Computed values

Measurements on SrHfO3 (cubic perovskite, Pm-3m) find a band gap of 6.1 eV. Within HSE, tetragonal perovskite SrHfO<sub>3</sub> is found to have a calculated E<sub>gap</sub> of 5.7 eV.
In experiments on undoped Zn3V2O8 (Cmce), the band gap is 2.96 eV (powder, UV-vis absorption edge with integrating sphere). Cd substituting for V in Zn3V2O8 in Cmce (1 in 4) was studied in HSE (remark: doubtful: the cell isn't fully relaxed), where its calculated widest band gap in the vicinity of the Fermi level equals 1.873 eV, its calculated energy of the lowest unoccupied state relative to the highest occupied state equals 1.873 eV, its total magnetization of the cell equals 3 Bohr magnetons and its largest atomic spin magnetic moment equals 0.857 Bohr magnetons.
The (001) surface of CoSe2 in Fd-3m (9.6 Å film) was studied in GGA-PBEsol, where its workfunction equals 5.2 eV.
Within HSE, Rb<sub>2</sub>WClI<sub>2</sub>Br<sub>3</sub> in #42 (remark: doubtful) is found to have a calculated E<sub>gap</sub> of 0.3 eV.
Lu<sub>2</sub>Pt in #62 was studied in HSEsol, where its calculated E<sub>gap</sub> equals 0.0 eV.
An O-on-N substitution (site 3 of 6) in ScAl<sub>2</sub>B<sub>3</sub>N<sub>6</sub> in #8 (O doping level: 8.33%) was studied in rev-vdW-DF2, where its total magnetization of the cell equals 0.999 Bohr magnetons and its largest atomic spin magnetic moment equals 0.231 Bohr magnetons.
Within DD-RSH-CAM, a neutral vacant Tl site (site 1 of 2) in Tl<sub>2</sub>O in #166 (24-atom supercell) is found to have a calculated energy of the lowest unoccupied state relative to the highest occupied state of 0.135 eV, a total magnetization of the cell of 1 Bohr magnetons and a largest atomic spin magnetic moment of 0.207 Bohr magnetons.
The (001) surface of LaFeAl4 in Pmma (20.7 Å film) was studied in GGA-PBEsol, where its D(E) averaged from about 0.2 eV below to about 0.2 eV above E<sub>F</sub> equals 0.669 states/eV per atom.
Within HSE, the (10-10) surface of BaGa5 in P6/mmm (7.9 Å film) (remark: doubtful) is found to have a D(E) averaged from about 0.2 eV below to about 0.2 eV above E<sub>F</sub> of 0.225 states/eV per atom.
A neutral Al vacancy (site 1 of 3) in TiRh6Al5 in Cmmm (36-atom cell) was studied in r2SCAN-L, where its D(E) averaged from about 0.4 eV below to about 0.4 eV above E<sub>F</sub> equals 0.323 states/eV per atom.
Within GGA-PBEsol, Pb substituting for In in InSn in P-6m2 (1 in 18) is found to have a substitution energy of 0.0 eV.
Within HSE, Sr substituting for Rb in RbMg4Bi3 in P4/mmm (1 in 4) is found to have a calculated widest band gap in the vicinity of the Fermi level of 0.595 eV and a calculated energy of the lowest unoccupied state relative to the highest occupied state of 0.000 eV.
Ti<sub>5</sub>C<sub>4</sub>O in #71 was studied in GGA-PBEsol, where its K<sub>0</sub> equals 259 GPa.
Within GGA-PBEsol, a (100)-oriented surface of Cd<sub>2</sub>HgSSe<sub>2</sub> in #119 (film thickness 4.3 Å) is found to have a surface energy γ of 0.3 J/m^2.
Neutral interstitial Al in In<sub>2</sub>Al in #70 (supercell of 36 atoms, under indium-rich conditions) was studied in LDA (remark: doubtful: it includes the strain energy of another functional's geometry), where its E<sub>f</sub> equals -0.2 eV.
A (100)-oriented surface of YScGa in #62 (film thickness 7.6 Å) was studied in PET-MAD-S 1.6 (machine-learned potential), where its surface energy γ equals 1.4 J/m^2.
Within r2SCAN+SOC, Pd<sub>3</sub>S in #63 is found to have a D(E) averaged from about 0.4 eV below to about 0.4 eV above E<sub>F</sub> of 0.504 states/eV per atom.
Within HSE, a Sn-on-Ga substitution (site 1 of 3) in In<sub>3</sub>Ga<sub>3</sub>P<sub>5</sub>As in #6 (site fraction 1/6) (remark: doubtful) is found to have a calculated widest band gap in the vicinity of the Fermi level of 0.738 eV.
Ca<sub>6</sub>Ta<sub>6</sub>W<sub>2</sub>N<sub>15</sub>Cl in #160 was studied in r²SCAN, where its unit-cell parameter a equals 6.299 Å and its cell parameter along the c axis equals 34.13 Å.
A Ru-on-Ir substitution in Cu3Au-type VIr<sub>3</sub> (site fraction 1/24) was studied in r²SCAN, where its D(E) averaged from about 0.4 eV below to about 0.4 eV above E<sub>F</sub> equals 0.590 states/eV per atom.
Within M05-2X, S substituting for Te (site 5 of 7) in Cd4Hg3Te7 in C2 (1 in 14) is found to have a calculated widest band gap in the vicinity of the Fermi level of 2.866 eV and a calculated energy of the lowest unoccupied state relative to the highest occupied state of 2.866 eV.
U3FePt2Ga3 in P-6 was studied in GGA-PBEsol (remark: doubtful), where its density ρ equals 14.34 g cm⁻³, its mean nearest-neighbour (NN) spacing equals 2.638 Å, its unit-cell parameter a equals 6.756 Å, its cell parameter along the c axis equals 4.012 Å, its average distance between Pt and its 9 nearest neighbours equals 2.773 Å and its average distance between Fe and its 9 nearest neighbours equals 2.681 Å.
Within HSE, a Ge-on-As substitution (site 3 of 4) in In<sub>3</sub>Al<sub>3</sub>N<sub>2</sub>As<sub>4</sub> in #156 (site fraction 1/12) is found to have a D(E) averaged from about 0.4 eV below to about 0.4 eV above E<sub>F</sub> of 0.099 states/eV per atom.
A neutral H interstitial in Tl<sub>2</sub>HgSiTe<sub>4</sub> in #121 (32 atoms per supercell, pure elements as reference) was studied in r2SCAN+rVV10, where its E<sub>f</sub> equals 0.9 eV.